Computed values

Calculations on AlIn4PSb4 (space group R3m) with GGA-PBEsol yield a formation energy of -0.06 eV per atom.
Calculations on MoTa4 (space group R-3m) with HSE yield an elastic constant C33 of 355.0 GPa, an elastic constant C44 of 89.59 GPa, a Poisson's ratio (Hill average) of 0.342, a longitudinal speed of sound in a polycrystal of 4.538 km/s, a transverse speed of sound in a polycrystal of 2.226 km/s and an elastic Debye temperature of 286.9 K.
Calculations on Ba2CuPd3Zn4 (space group C222) (+1% uniaxial strain along [100]) with SG4 yield a density of states within about 0.2 eV of the Fermi level of 0.457 states/eV per atom.
With HISS, we obtain for Ga2PdSc2 (space group P4/mbm) a calculated band gap of 0.00 eV.
With PBEsol+DMFT, we obtain for CrTa2 (space group I4/mmm) a largest lasting moment of a d shell in the paramagnet of 0.309 μB, a largest instantaneous moment of a d shell of 1.871 μB and a mass enhancement of the quasiparticles of 1.179.
With HSE, we obtain for Magnéli phase O17Ti9 (-1% biaxial strain in the (010) plane) a calculated band gap of 0.00 eV.
With r²SCAN, we obtain for CsNaPdSe2 (space group Imm2) a formation energy of -0.92 eV per atom.
With SCAN, we obtain for Bi2PS (space group R-3m) a calculated band gap of 0.00 eV.
Calculations on pyrochlore O7Ru2Y2 with optPBE-vdW yield a net magnetic moment of 0.25 μB per atom.
Calculations on C6H18BGaO (space group P21/c) (at 2 GPa) with rev-vdW-DF2 yield a calculated band gap of 5.71 eV.
Calculations on Al7LiSr2 (space group P-4m2) with GGA-PBEsol yield a calculated band gap of 0.00 eV.
Calculations on Ca3FeNb2O9 (space group P-3m1) with optB88-vdW yield a net magnetic moment of 0.00 μB per atom.
Calculations on Ag2Zn2AlGaSe6 (space group P1) with GGA-PBEsol yield a volume of 23.6 Å³ per atom.
Calculations on Cd5Hg3S8 (space group P3m1) with Stillinger-Weber (force field) yield a volume of 24.9 Å³ per atom.
With r2SCAN+D3(BJ), we obtain for CSe8Si3 (space group C2) a volume of 28.3 Å³ per atom.
Calculations on CrSn4C5 (space group P3m1) with HSE (remark: doubtful: it includes the strain energy of another functional's geometry) yield a formation energy of 0.83 eV per atom.
Calculations on AlMnPt (space group P63/mmc) with vdW-DF-cx yield a density of states within about 0.2 eV of the Fermi level of 0.605 states/eV per atom, a spin polarisation near the Fermi level of -38.47 % and a largest spin moment on one atom of 3.348 μB.
With GGA-PBEsol, we obtain for CoCrSb (space group Pnma) a density of states within about 0.4 eV of the Fermi level of 0.997 states/eV per atom and a largest spin moment on one atom of 2.239 μB.
With HSE06+D3, we obtain for Kr (space group Im-3m) (at 3 GPa) a lattice constant a of 4.150 Å, a density of 3.893 g/cm³, a mean distance to the nearest neighbour of 3.594 Å, a shortest distance from Kr to its first shell of neighbours of 3.594 Å, a longest distance from Kr to its first shell of neighbours of 3.594 Å and a change in volume of -35.65 %. Experiment gives Kr (solid, Fm-3m) at ambient pressure a density of 3.09 g/cm³ (solidified gas).
Calculations on Cs2NiRhS4 (space group P2/c) (-3% uniaxial strain along [010], other dimensions held) with GGA-PBEsol yield a calculated band gap of 0.00 eV.
With rVV10, we obtain for α-As a volume of 23.8 Å³ per atom. As measured, it has a volume of 21.53 Å³/atom (diffraction).
Calculations on C3CdTa4 (space group P63/mmc) with PET-OMAD-S (machine-learned potential) yield a shear modulus (Hill average) of 109.1 GPa, a Young's modulus (Hill average) of 275.7 GPa, an elastic constant C11 of 367.0 GPa, an elastic constant C12 of 118.1 GPa, an elastic constant C13 of 123.3 GPa and an elastic constant C33 of 290.2 GPa.
With HSE12, we obtain for HfBi (space group P213) a calculated band gap of 0.00 eV.
Calculations on Mg2Ni2Si3 (space group C2/m) (at 8 GPa) with r²SCAN yield a density of states within about 0.2 eV of the Fermi level of 0.265 states/eV per atom.
With LDA, we obtain for C5H10N2NiO8 (space group P-1) (at 4 GPa) a net magnetic moment of 0.08 μB per atom.
Calculations on BF2 (space group P21/c) with r2SCAN+rVV10 yield a median energy of the optical transitions of 14.17 eV.
Calculations on C16H10HgN4S4 (space group C2) (at 2 GPa) with r2SCAN+D4 yield a volume of 11.0 Å³ per atom. In the lab, C16H10HgN4S4 (C2) at ambient pressure shows a volume of 12.51 Å³/atom (105 K, diffraction).
Calculations on Pd5Ti3 (space group P4/mmm) (at 5 GPa) with r2SCAN+SOC yield a volume of 14.9 Å³ per atom.
Calculations on HfS8TiVZr (space group P2/m) (on the lattice of HfZrTiSnS8) with r2SCAN+rVV10 yield a density of states within about 0.4 eV of the Fermi level of 0.265 states/eV per atom, a spin polarisation near the Fermi level of 69.65 % and a largest spin moment on one atom of 1.306 μB.
Calculations on Cu2MgSSe3Si (space group Cm) (-1.6% biaxial strain in the (001) plane) with HSE yield a lattice constant a of 7.814 Å, a lattice constant b of 7.843 Å, a lattice constant c of 6.725 Å, a density of 4.412 g/cm³, a mean distance to the nearest neighbour of 2.276 Å and a shortest distance from Cu to its first shell of neighbours of 2.297 Å.
With HSE, we obtain for NiN4H6O4 (space group C2/m) a calculated band gap of 3.62 eV.
With GGA-PBEsol, we obtain for As3Fe5Sb (space group Imm2) (+4.5% shear strain between [001] and [100]) a density of states within about 0.2 eV of the Fermi level of 0.820 states/eV per atom, a spin polarisation near the Fermi level of -24.04 %, a largest spin moment on one atom of 1.919 μB, an energy relative to the unstrained cell of 6.351 meV/atom and a shear stress of 3.313 GPa.